When SrPbS2 (space group I41/amd) is calculated with r2SCAN+rVV10, the volume is 26.8 Å³ per atom.
When Th2N2Te (space group P-3m1) is calculated with r2SCAN, the volume is 22.0 Å³ per atom. Experimentally, Th2N2Te (I4/mmm) has a volume of 21.81 Å³/atom (diffraction).
We ran r2SCAN on pyrite-type RhSe2 (space group Pa-3) and found that its volume is 18.4 Å³ per atom. In experiments on it, the volume is 17.84 Å³/atom (diffraction).
When Zr3Mo3SiP2 (space group P-62m) is calculated with r2SCAN, the volume is 16.2 Å³ per atom.
We ran r2SCAN+rVV10 on SrB2C2 (space group I4/mcm) and found that its volume is 11.8 Å³ per atom.
When LuWSe2Br3 (space group C2) is calculated with r2SCAN+rVV10, the volume is 27.6 Å³ per atom.
We ran r2SCAN+rVV10 on Cs6OS2 (space group I4/m) and found that its volume is 35.6 Å³ per atom.
When W4SnB2 (space group I4/mcm) is calculated with r2SCAN, the volume is 14.9 Å³ per atom.
When Ti2NH (space group R-3m) is calculated with r2SCAN, the volume is 9.4 Å³ per atom.
When Li2BeCl4 (space group Pmn21) is calculated with r2SCAN, the volume is 21.6 Å³ per atom.
When Ba5Au4Te3 (space group P-3m1) is calculated with r2SCAN+rVV10, the volume is 35.2 Å³ per atom.
We ran PBEsol on LiNiSn (space group R-3m) and found that its volume is 16.8 Å³ per atom.
We ran r2SCAN on ScNb3H8 (space group Pm-3m) and found that its volume is 8.1 Å³ per atom.
When PNS (space group I212121) is calculated with r2SCAN+rVV10, the volume is 16.8 Å³ per atom.
When WMnP (space group Pnma) is calculated with r2SCAN, the volume is 12.6 Å³ per atom.
We ran r2SCAN+rVV10 on Sc2NbCrC3 (space group Cmcm) and found that its volume is 12.6 Å³ per atom.